Computed values

FeMn$_5$Pt$_6$ (#12)
functional: hybrid DFT (HSE06)
remark: not the ground state
magnetic moment: 2.19 Bohr magnetons per atom

CoCuRhW (#216), in the NbRhCoCu lattice
functional: r2SCAN-L
magnetic moment: 0.28 Bohr magnetons per atom

MoSe$_8$TaTi$_2$ (#8)
functional: r2SCAN+rVV10
magnetic moment: 0.09 Bohr magnetons per atom

K2MnGeF6 (R-3), -2% biaxial strain in the (0001) plane
functional: hybrid DFT (HSE06)
magnetic moment: 0.50 Bohr magnetons per atom

Ce2CuRuSi2 (P-4m2), +1.5% biaxial strain in the (001) plane, other dimensions held
functional: DFT (PBEsol)
magnetic moment: 0.27 Bohr magnetons per atom

Ca$_3$Ni$_2$O$_5$ (#65)
functional: BEEF-vdW
magnetic moment: 0.03 Bohr magnetons per atom

CuMo$_2$O$_8$Zn (#2)
functional: MGGAC
magnetic moment: 0.08 Bohr magnetons per atom

CuO$_4$S (#82)
functional: r2SCAN+SOC
remark: doubtful: the cells may be in different spin or electronic states, so their differences needn't come from the stated change
magnetic moment: 0.17 Bohr magnetons per atom

Co$_5$Si$_3$U (#123)
functional: PBEsol+SOC
magnetic moment: 0.17 Bohr magnetons per atom

BaCu$_3$O$_4$ (#65), +0.75% [001] uniaxial strain
functional: DFT (PBEsol)
remark: doubtful
magnetic moment: 0.05 Bohr magnetons per atom

CoNi$_4$ (#139), in the RhNi$_4$ lattice
functional: TASK
magnetic moment: 0.98 Bohr magnetons per atom

Ca2Co2N3 (C2/m)
functional: hybrid DFT (HSE06)
remark: doubtful: a missing or small moment may come from starting with too little spin, or none
magnetic moment: 0.00 Bohr magnetons per atom

MnI2 (C2/m)
functional: rVV10
magnetic moment: 0.00 Bohr magnetons per atom

CoFeNi (#62)
functional: LDA (VWN)
magnetic moment: 1.50 Bohr magnetons per atom
lab value: Fe0.3333Co0.3333Ni0.3333 (alloy, Fm-3m): saturation moment per atom 1.7 μB (5 K, SQUID magnetometry)

Mn2ZnC (R-3m)
functional: mBEEF
magnetic moment: 1.27 Bohr magnetons per atom

MnPdS$_2$ (#166)
functional: WC
magnetic moment: 0.49 Bohr magnetons per atom

Co$_4$Fe$_{11}$MnNi$_2$Pd$_2$ (#107), in the MnFe$_{11}$Pt$_4$Pd$_2$Ni$_2$ lattice
functional: BEEF-vdW
magnetic moment: 2.08 Bohr magnetons per atom

LaMnO$_6$Sb (#149), -2% equibiaxial strain in (0001)
functional: PBEsol+SOC
magnetic moment: 0.33 Bohr magnetons per atom

IrMnNiV (#47)
functional: DFT (LDA)
magnetic moment: 0.23 Bohr magnetons per atom

Fe$_2$Na$_6$O$_5$ (#8)
functional: DFT (PBEsol)
magnetic moment: 0.00 Bohr magnetons per atom

Co$_5$Fe$_3$ (#47)
functional: DFT (PBEsol)
magnetic moment: 2.07 Bohr magnetons per atom

Ca$_4$Co$_3$Ir$_3$Pb$_2$ (#166), ε$_{biax}$ = +3% in the (0001) plane, all other strains zero
functional: TASK
magnetic moment: 0.39 Bohr magnetons per atom

C$_4$H$_{12}$Br$_4$FeP (#216)
functional: HISS
magnetic moment: 0.23 Bohr magnetons per atom

Fe2Si (P-3m1), +0.8% uniaxial strain along [0001]
functional: HSE12
magnetic moment: 1.57 Bohr magnetons per atom

GdAgOTe (P4/nmm)
functional: DFT (r2SCAN)
magnetic moment: 1.75 Bohr magnetons per atom

FeS$_5$TeV$_2$ (#8)
functional: rVV10
magnetic moment: 0.22 Bohr magnetons per atom

Cr$_2$Ge$_2$Y (#139)
functional: DFT (PBEsol)
magnetic moment: 0.00 Bohr magnetons per atom

Ba$_2$IrO$_6$Sc (#123), P4/mmm ordering, 67% unlike pairs
functional: DFT (r2SCAN)
magnetic moment: 0.20 Bohr magnetons per atom

FeNi$_4$V (#65)
functional: DFT (LDA)
magnetic moment: 0.00 Bohr magnetons per atom

CrIrMn$_2$ (#225)
functional: MS-PBEl
remark: doubtful
magnetic moment: 1.25 Bohr magnetons per atom

V3As2 (P4/m), -4.5% biaxial strain in the (110) plane
functional: TM
magnetic moment: 0.16 Bohr magnetons per atom

Al$_2$MnOs$_3$ (#65), external pressure of 8 GPa
functional: TASK
magnetic moment: 0.40 Bohr magnetons per atom